Simulation summary

Formula	Space group	System	experimental value	Method	Remark	Result
Ba3WO6	Fm-3m	-	-	DFT (LDA)	-	average volume per atom 16.8 A^3/atom
LiBaOH	P4/nmm	-	-	DFT (r2SCAN)	doubtful	hole effective mass mh* harmonically averaged over directions 0.994 m_e
Ba3HfSnO7	I4mm	-	-	G0W0+BSE	-	refractive index at 589 nm including excitonic effects 2.112
VW3C2N2	P3m1	-	-	OFR2	-	density of states within about 0.2 eV of the Fermi energy 0.270 states/eV per atom
Sn2H2Cl4	P21/c	at 2 GPa	-	rVV10	-	hole effective mass mh* harmonically averaged over directions 1.284 m_e
AgAu2Fe4	Cmmm	-	-	PET-OMat-S (machine-learned potential)	-	wavenumber of the lowest-lying optical phonon at the Brillouin zone centre (negative if imaginary) 21.34 cm^-1
GeAsSe	Pnna	+1.5% uniaxial strain parallel to [100]	-	rev-vdW-DF2	-	E_strained − E_unstrained 0.746 meV per atom; uniaxial stress (+ tensile, − compressive) 0.645 GPa
InAlAs2	P3m1	-3% biaxial strain in the (11-20) plane	-	PET-OMAD-S (machine-learned potential)	-	E_strained − E_unstrained 15.45 meV per atom; direction-averaged in-plane stress σip (positive for tension) -3.170 GPa
Mg4PdZn2	R-3m	-	-	WC	doubtful: it includes the strain energy of another functional's geometry	ΔEf -0.24 eV/atom
CaInVF6	P312	+1% uniaxial strain parallel to [0001]	-	DFT-PBEsol	-	average volume per atom 17.4 A^3/atom
LaCo	P6_3/mmc	under biaxial strain of +1% in the (0001) plane	-	optB88-vdW	doubtful	magnetization M 0.24 μB per atom
full-Heusler HfNi2Sn	Fm-3m	-	-	N12	-	bulk elastic modulus 166 GPa
K3SeF	Pm-3m	on the lattice of K3TeF	-	DFT-PBEsol	-	electron effective mass m* 0.29 m_e
VMnFe4	F-43m	with the lattice vectors of VMoFe4	-	SCAN	doubtful	computed band gap 0.00 eV
Zr4SnC2Se	P-6m2	under biaxial strain of -1.5% in the (0001) plane	-	DFT (r2SCAN)	-	density of states within about 0.2 eV of the Fermi energy 0.335 states/eV per atom; E_strained − E_unstrained 6.758 meV per atom; direction-averaged in-plane stress σip (positive for tension) -4.195 GPa
BeGa2Te4	I-4	under biaxial strain of -1% in the (001) plane	-	DFT (LDA)	-	computed direct gap Eg,dir 1.091 eV
Cs2CeCl6	P-3m1	-	volume = 32.48 Å³/atom (diffraction)	DFT (r2SCAN)	-	average volume per atom 33.0 A^3/atom
HfNi2Si2	I4/mmm	-0.5% uniaxial strain parallel to [110]	-	DFT (r2SCAN)	-	average Poisson strain 0.144 %
2H-WSSe	P6_3mc	-	-	rev-vdW-DF2	-	density of states within about 0.2 eV of the Fermi energy 0.413 states/eV per atom; Hill shear modulus 37.37 GPa; polycrystalline Young's modulus (Hill) 89.70 GPa; C11 164.8 GPa; C12 -1.56 GPa; C13 26.55 GPa
YInCl6	C2/c	-	-	PBEsol0	-	E_onset (α = 10 μm⁻¹) 6.125 eV; optical reflectance for 589 nm light 7.518 %; refractive index n (λ = 589 nm) 1.756; k at 589 nm 0.000; refractive index n (λ = 193 nm) 2.190; k at 193 nm 0.259
Cu2MnGa	Fm-3m	moments aligned in the same direction	-	DFT-PBEsol	-	a-axis length 5.849 Å; calculated density 8.358 g cm⁻³; mean nearest-neighbour (NN) spacing 2.533 Å
Pb2SeTe	P-3m1	-	-	DFT-PBEsol	-	ΔEf -0.30 eV/atom
MnFe3Al4	P4/mmm	-	-	DFT-PBEsol	-	C44 147.4 GPa; ν (Hill average) 0.252; aggregate compressional wave velocity VP 7.401 km s⁻¹; polycrystalline shear wave velocity 4.263 km s⁻¹; θD from the mean sound velocity 619.6 K
CaCoNi2Ga4	R-3m	under biaxial strain of +0.75% in the (10-10) plane	-	MVS	-	density of states within about 0.2 eV of the Fermi energy 0.475 states/eV per atom